Simulation summary

alpha-cesium fluorosulfinate (Pnma), (010) facet, 12.6-Å-thick slab by HSE06 → CBM depth below vacuum 1.63 eV
AgP2VSe6 (C2), sheet, 1 layer by PBE+D3(BJ) → CBM depth below vacuum 4.96 eV
HfWN2O2 (Pc), (010) surface, 15.1 Å film by PBEsol → CBM depth below vacuum 4.99 eV
4H-germanium, (0001) facet, 20.0 Å film with H-terminated surfaces by PBEsol → CBM depth below vacuum 4.17 eV
SiGe (C2/c), (010) facet, 11.8 Å film with H-terminated surfaces by HSE06@PBE → CBM depth below vacuum 3.26 eV
RbCl (Pm-3m), (110) surface, 8.2 Å film by HSE06@PBE → CBM depth below vacuum 1.00 eV [experimental value: RbCl (Fm-3m): electron affinity 0.5 eV (film, photoelectric yield with synchrotron radiation)]
Sn2PbS3 (P-3m1), (10-10) surface, 14.5 Å film by HSEsol → CBM depth below vacuum 4.03 eV
AlScN₂ (P3m1), (11-20) facet, 10.0-Å-thick slab by vdW-DF-C09 → CBM depth below vacuum 1.90 eV
In₂Sc₂YN₅ (Immm), (010) facet, 9.3-Å-thick slab by PBE → CBM depth below vacuum 2.21 eV
ZnMg₄O₅ (C2/m), (100) facet, 17.2-Å-thick slab by PBEsol → CBM depth below vacuum 4.09 eV
AlGa₂P₃ (I-4m2), (100) facet, 5.8-Å-thick slab by PBEsol+D3(BJ) → CBM depth below vacuum 5.19 eV
GaIn₂PAs₂ (P3m1), (11-20) facet, 6.3-Å-thick slab by PBE → CBM depth below vacuum 4.48 eV
GeSi₂ (P-3m1), (11-20) facet, 3.9 Å film with H-terminated surfaces by PBEsol → CBM depth below vacuum 3.01 eV
BiYO2Te (I4mm), (100) surface, 7.8 Å film by PBEsol → CBM depth below vacuum 2.68 eV
GaPO₄ (gallium(III) phosphate) (I-4), (100) facet, 7.4-Å-thick slab by HSE06 → CBM depth below vacuum 4.80 eV
AsN (arsenic mononitride) (Cmc2₁), two-dimensional structure, layer count 3 by HSE06@PBE → CBM depth below vacuum 3.15 eV
antifluorite dilithium telluride, (111) facet, 3.7-Å-thick slab by PBE+D3(BJ)+SOC → CBM depth below vacuum 1.59 eV
CdPbTe₂ (R-3m), (11-20) facet, 9.0-Å-thick slab by PBE → CBM depth below vacuum 4.06 eV
NaCdSb (Pnma), (010) surface, 11.8 Å film by HSE06 → CBM depth below vacuum 3.48 eV
SnSiGe₂ (I-42d), (110) facet, 4.2 Å film with H-terminated surfaces by LDA → CBM depth below vacuum 2.75 eV
ZnCdPF (P-6m2), (11-20) facet, 4.0-Å-thick slab by LDA → CBM depth below vacuum 4.25 eV
GaInP₂ (P3m1), (11-20) facet, 6.0-Å-thick slab by PBEsol → CBM depth below vacuum 4.50 eV
orthorhombic ZnSiN2 (Pna21), (100) surface, 7.9 Å film by PBE+D3(BJ) → CBM depth below vacuum 3.55 eV
Ti₂N₂ClBr, two-dimensional structure by r2SCAN (remark: doubtful) → CBM depth below vacuum 5.63 eV
K₃P (tripotassium phosphide) (P6₃/mmc), (0001) facet, 20.3-Å-thick slab by PBE+D3 → CBM depth below vacuum 1.87 eV
SnGeS2, Al substituting for Sn in a sheet, 25% Al by PBE (remark: doubtful) → CBM depth below vacuum 4.25 eV
chalcopyrite copper indium ditelluride, (110) facet, 6.5-Å-thick slab by HSE06 → CBM depth below vacuum 4.45 eV
GaBP₂ (R3m), (11-20) facet, 7.1-Å-thick slab by r2SCAN → CBM depth below vacuum 4.56 eV
Al₆P₄SbAs (Cm), (010) facet, 17.9-Å-thick slab by PBEsol → CBM depth below vacuum 4.58 eV
HfTiO₄ (hafnium titanate) (P2₁), (100) facet, 9.9-Å-thick slab by PBE+U → CBM depth below vacuum 4.54 eV
AlSb (aluminium antimonide), film, in (110) orientation,, ~13 Å thick, outermost Sb replaced by P by r2SCAN+rVV10 → CBM depth below vacuum 4.30 eV
rhombohedral antimony(III) selenide (R-3m), two-dimensional structure, number of layers: 1 by HSE06+D3(BJ) → CBM depth below vacuum 4.69 eV [experimental value: Sb2Se3 (Pnma): electron affinity 4.15 eV]